DFT results

Compound	Space group	System	Theory	Remark	Result	expt.
SnCdO<sub>2</sub>	P4mm	-	PBE+D3	-	volume per atom 18.2 Å³/atom	-
CeGa<sub>2</sub>	P6/mmm	-	SevenNet-0 (machine-learned potential)	-	ΔE<sub>f</sub> -0.60 eV per atom	formation enthalpy = -213.3 kJ/mol (high-temperature direct synthesis calorimetry)
WAl<sub>12</sub>	Im-3	-	PBEsol	-	volume per atom 16.5 Å³/atom	-
Co<sub>3</sub>Ir<sub>2</sub>Si<sub>10</sub>	R-3m	-	PBEsol	-	lowest q = 0 optical phonon frequency ν<sub>opt</sub> (minus sign if imaginary) 48.84 1/cm	-
Tl3AsSe3	R3m	at 2 GPa	r2SCAN	-	unit-cell edge length a 9.790 Å; c lattice constant 7.043 Å; crystal density 7.882 g/cc; mean nearest-neighbour distance 2.708 Å; shortest bond length from Tl to its first coordination sphere 3.131 Å; relative volume variation -7.611 %	Tl3AsSe3 (R3m) at ambient pressure: a = 9.8, c = 7.08 Å, density = 7.83 g/cm³
LuSi<sub>2</sub>TaO<sub>8</sub>	I-4m2	on the lattice of LaSi2TaO8	PBE0@PBE	-	theoretical VBM–CBM gap 5.90 eV	-
TiCoCuAl	P4mm	-	PBEsol	-	lowest q = 0 optical phonon frequency ν<sub>opt</sub> (minus sign if imaginary) 148.7 1/cm	-
cubic CsPbCl<sub>3</sub>	-	-	PBEsol	-	CBM effective mass 0.25 m_0	-
CdHg<sub>5</sub>Te<sub>6</sub>	C2	+3% biaxial strain in the (001) plane	LDA	doubtful: the gap is so narrow that the bands may be inverted	CBM effective mass 0.45 m_0	-
ordered Ge<sub>0.5</sub>Si<sub>0.5</sub>O<sub>2</sub>	F-43m	-	r2SCAN	-	bulk elastic modulus 140 GPa	-
ordered MgS<sub>0.25</sub>Se<sub>0.25</sub>Te<sub>0.5</sub>	R3m	-	MACE-MPA-0 (machine-learned potential)	-	volume per atom 29.7 Å³/atom	-
δ-TaN	Fm-3m	-	SCAN	-	mean magnitude of the group velocity on the Fermi surface 10.66 10⁵ m/s	-
CuO	P4<sub>2</sub>/mmc	-	optB88-vdW	-	mean density of states in a window of roughly ±0.2 eV centred on E<sub>F</sub> 0.551 states/eV per atom; mean magnitude of the group velocity on the Fermi surface 2.988 10⁵ m/s	-
ordered TlBr<sub>0.5</sub>I<sub>0.5</sub>	P4/mmm	-	PET-OMAD-S (machine-learned potential)	-	ΔE<sub>f</sub> -0.78 eV per atom	-
Pb<sub>2</sub>AsF	Pmmn	-	LDA	doubtful	mean density of states in a window of roughly ±0.2 eV centred on E<sub>F</sub> 0.112 states/eV per atom	-
CrPC	R-3m	-	PET-OMat-S (machine-learned potential)	doubtful: it includes the strain energy of another functional's geometry	ΔE<sub>f</sub> 0.44 eV per atom	-
TiGeO<sub>4</sub>	Cmmm	on the lattice of SnGeO4	HSE06	-	theoretical lowest direct band-gap energy E<sub>dir</sub> 2.147 eV	-
high tridymite (SiO<sub>2</sub>)	-	+2.4% biaxial strain in the (0001) plane, other dimensions held	PBEsol	-	mean nearest-neighbour distance 1.633 Å; shortest bond length from Si to its first coordination sphere 1.626 Å; first-shell Si bond distance (max.) 1.639 Å	-
PbVO3	P4mm	-	PBE	-	mean density of states in a window of roughly ±0.2 eV centred on E<sub>F</sub> 0.268 states/eV per atom; spin polarisation near the Fermi level 100 %; largest atomic spin magnetic moment 0.948 μB	-
rutile SnO<sub>2</sub>	P4<sub>2</sub>/mnm	+0.5% biaxial strain in the (001) plane	HSE06@PBE	-	theoretical VBM–CBM gap 2.30 eV	unstrained SnO2 (P42/mnm): band gap = 3.6 eV (bulk)
HfTe<sub>2</sub>	P-3m1	-	PBE+D3(BJ)	-	volume per atom 28.6 Å³/atom	-
ordered Na<sub>0.75</sub>Li<sub>0.25</sub>S	P-3m1	+2.4% biaxial strain in the (0001) plane	GW (G₀W₀@PBE)	-	theoretical lowest direct band-gap energy E<sub>dir</sub> 3.053 eV	-
ZnSiO<sub>3</sub>	C2/m	-0.75% uniaxial strain along [010]	PBEsol	-	volume per atom 9.4 Å³/atom	unstrained ZnSiO3 (C2/c): volume = 11.05 Å³/atom (diffraction)
MoReS<sub>4</sub>	Cm	-0.5% biaxial strain in the (100) plane	PBE+D3(BJ)	-	first-shell Mo bond distance (max.) 2.441 Å; perpendicular strain ε<sub>⊥</sub> along the (100) normal 0.361 %	-